DFT results

crystal; space group; case; expt.; theory; remark; result
zinc-blende Si0.5Ge0.5; F-43m, #216; (110) surface, 7.8 Å film, hydrogen-capped; -; DFT-PBEsol; -; CBM depth below vacuum 3.39 eV
ZrTi3VN5; I4mm, #107; -; -; DFT-PBE; -; net magnetization 0.07 Bohr magnetons per atom
Sb2SeTe2; R3m, #160; 2D slab, 3 layers; bulk Sb2SeTe2 (alloy, R-3m): band gap = 0.24 eV (300 K, infrared transmission); PBE0@PBE; -; calculated VBM–CBM gap 0.65 eV
alpha-ytterbium dihydride; -; -; volume = 11.78 Å³/atom (diffraction); DFT-PBEsol; -; volume per atom 10.7 Å^3/atom
hexagonal cadmium selenide; -; (10-10) surface, 3.8 Å film; CdSe (wurtzite, P63mc): ionisation energy = 6.62 eV (photothreshold); DFT-PBE; -; ionization potential 5.63 eV
silicon carbide; Cm, #8; -; -; DFT (LDA); doubtful; density of electronic states g(E) within roughly 0.4 eV on either side of the Fermi level 0.128 states/eV per atom
ordered In0.75Al0.25N; Pm, #6; -; -; DFT-PBEsol; -; maximum zone-centre vibrational frequency of the computational cell 661.6 cm⁻¹
ordered TaGa0.5Al0.5; Pmmm, #47; (110) surface, 4.6 Å film; -; DFT-PBE; -; density of electronic states g(E) within roughly 0.2 eV on either side of the Fermi level 0.723 states/eV per atom
WTiO4; Cmmm, #65; -; -; DFT-PBEsol; -; volume per atom 10.7 Å^3/atom
ScAuGe; P63mc, #186; -; -; MACE-MPA-0 (machine-learned potential); -; E_f -0.73 eV per atom
NaAlSSe; R3m; -; -; DFT-r2SCAN; doubtful; m_h* (harmonic average over directions) 0.512 m₀
magnesium metasilicate; Ibam, #72; -; -; DFT-PBEsol; -; m_h* (harmonic average over directions) 2.142 m₀